First-principles data

formula, space group, case, method, remark, computed smallest direct gap [eV], experiment
trigonal Ga2InLuO6, P-3m1, -3% biaxial strain in the (0001) plane, PBE+D3, -, 1.736, -
monoclinic HfO8Si2Sn, P2, "+2% biaxial strain in the (010) plane, other dimensions held", DFT (r2SCAN), -, 4.019, -
tetragonal gold(I) bromide, P42/ncm, +1.6% biaxial strain in the (001) plane, PBE0@PBE, -, 3.239, -
B1 zinc oxide, -, +4.5% shear strain between [110] and [001], GW (G0W0 from PBE), -, 2.758, "unstrained ZnO (wurtzite, P63mc): band gap 3.2 eV"
Mo4S5Se3, P3m1, -1% biaxial strain in the (0001) plane, HSE06@PBE, -, 1.338, -
tetragonal ordered Hf0.75Zr0.25O2, P4/mmm, -, GW (G0W0 from PBE), -, 4.974, -
Sc5AlN6, C2/m, +2.25% uniaxial strain along [100], DFT (r2SCAN), -, 1.011, -
monoclinic Cd2InO6V, C2/m, +2% uniaxial strain along [001], DFT (LDA), -, 1.109, -
RbLiPb2Cl6, P4/mmm, at 3 GPa, HSE06@PBE, -, 2.452, -
anatase titanium dioxide, I41/amd, -3% biaxial strain in the (001) plane, GW (G0W0 from PBEsol), -, 4.351, "unstrained TiO2 (anatase, I41/amd): smallest direct gap 3.98 eV (experiment quoted from earlier work)"
monoclinic ordered InGa0.5Al0.5O3, Cm, "+3% biaxial strain in the (001) plane, other dimensions held", DFT (LDA), -, 1.700, -
PtS2, -, sheet, DFT-PBE, -, 1.890, -
In2Ga3P3As2, Cm, "-2.25% biaxial strain in the (100) plane, other dimensions held", DFT (LDA), -, 0.517, -
Y2O2Se, P-3m1, -1% uniaxial strain along [0001], HSE06@PBE, -, 3.429, -
tetragonal HfO6Pb2Sn, P4mm, -, PBE0, -, 4.462, -
trigonal bismuth triiodide, P-3, +1.2% biaxial strain in the (0001) plane, DFT (LDA), -, 2.242, "unstrained BiI3 (R-3): smallest direct gap 1.96 eV (single crystal, spectroscopic ellipsometry)"
tetragonal tin dioxide, I-42d, -, B3LYP, -, 4.135, "SnO2 (rutile, P42/mnm): band gap 3.6 eV (direct, low temperature)"
cubic GeO3Ti, -, -, GW (G0W0 from PBE), "doubtful: the step to a band edge, which was taken from another method's bands, may not hold here", 3.233, -
orthorhombic AuRbSe, Cmcm, "+4.5% biaxial strain in the (001) plane, other dimensions held", HSE06@PBE, -, 2.817, -
orthorhombic ordered Ta1.5Nb0.5O5, Amm2, +1.6% biaxial strain in the (001) plane, PBE0@PBE, -, 5.157, -
rhombohedral bismuth telluride, R-3m, -2% biaxial strain in the (0001) plane, PBE+D3(BJ), -, 0.370, unstrained Bi2Te3 (R-3m): smallest direct gap 0.18 eV
rhombohedral ordered Ga0.5Al0.5Sb, R3m, +1% biaxial strain in the (0001) plane, PBE+D3, doubtful: the gap is so narrow that the bands may be crossed or inverted, 0.099, -
trigonal GaN2Y, P3m1, on the lattice of InGaN2, PBE+D2, -, 1.783, -
orthorhombic AgNbO7Se2, Cmcm, -, B3LYP, -, 3.121, "band gap 3.12 eV (powder, 295 K, diffuse reflectance)"
orthorhombic magnesium germanium arsenide, Pna21, -, mBJ, -, 1.605, -
monoclinic ordered In2S2.5Se0.5, C2, +1% uniaxial strain along [100], HSE06@PBE, "doubtful: the step to a band edge, which was taken from another method's bands, may not hold here", 1.363, -
CdZnSn2O6, R3, +1.12% shear strain between [1-100] and [0001], HSE06@PBE, -, 3.043, -
SnSSe, -, "sheet, on the lattice of TiSSe", DFT-PBEsol, doubtful: the gap is so narrow that the bands may be crossed or inverted, 1.193, -
trigonal ordered Ge0.625Si0.375, P3m1, -, HSEsol, -, 0.965, -
Bi2Sb4Te9, -, "2D form, +2% biaxial strain in its plane", rSCAN, -, 0.986, -
trigonal ordered Cs0.5Li1.5S, P-3m1, -, MS2, -, 3.300, -
tetragonal BiIn2Se4, P4/nnc, -, HSEsol, -, 2.373, -